Simulation summary

Crystal & Symmetry & Case & Functional & Remark & Result & expt. \\
\hline
YS & - & thin film exposing the (001) face, ≈11 Å thick, Y → Sc substitution at the outermost Y sites & HSE06 & doubtful: this k-mesh is coarse for a metal & work function 2.6 eV & - \\
Ga2O3 & - & (100) film, about 12 Å thick, with In for the outermost Ga & HSE06+D3(BJ) & - & calculated band gap 3.7 eV & - \\
cubic Tl$_2$SiF$_6$ & Fm$\bar{3}$m & substitutional Pb impurity at the Tl site ($\mathrm{Pb_{Tl}}$), 1 of 8 replaced & PBE & - & net spin moment of the cell 1 μB; largest spin moment on one atom 0.213 μB & - \\
Pd$_2$Co$_3$ & - & thin film exposing the (001) face, approximately 8 Å thick, {210} in cubic notation, with copper replacing the outermost palladium & PBEsol & - & density of states within about 0.2 eV of the Fermi level 1.144 states/eV per atom; spin polarisation near the Fermi level -70.94 %; largest spin moment on one atom 1.834 μB & - \\
w-BN & P63mc & - & HSE06@PBE & - & calculated band gap 6.6 eV & BN (phase not stated): band gap = 6.0 eV \\
monoclinic TiHfGeSi$_3$(100) & C2 & 4.3 Å thick film & PBE & - & density of states within about 0.2 eV of the Fermi level 0.585 states/eV per atom & - \\
layered LiCoO2 & R-3m & Ge substituting for Co, 1 in 7 & PBEsol & - & net spin moment of the cell 1.008 μB; largest spin moment on one atom 0.147 μB & - \\
NiPS3 & C2/m & - & PBE+D3(BJ) & - & lattice constant a 5.749 Å; lattice constant b 9.961 Å; lattice constant c 6.448 Å & a = 5.81 Å (on the paper's own axes) \\
NiTiCl6 & R3 & sheet, 2 layers & PBE & - & electron affinity 5.6 eV & - \\
rhombohedral PtKCsCl$_3$Br$_3$(11$\bar{2}$0) & R3m & 7.5 Å thick film & PBEsol & doubtful: it includes the strain energy of another functional's geometry & surface energy 0.1 J/m2 & - \\
SnSi2CGe2 & P3m1 & (11-20) surface, 5.7 Å film & PBEsol & doubtful: the cell's symmetry or starting geometry may have kept it from a lower structure & surface energy 1.1 J/m2 & - \\
cubic ordered Zn$_{0.25}$Cd$_{0.75}$O & Pm$\bar{3}$m & - & PBE & doubtful: the cell and its end members may not have kept one structure & energy of mixing from CdO and ZnO in the Fm-3m structure 67.51 meV/atom & - \\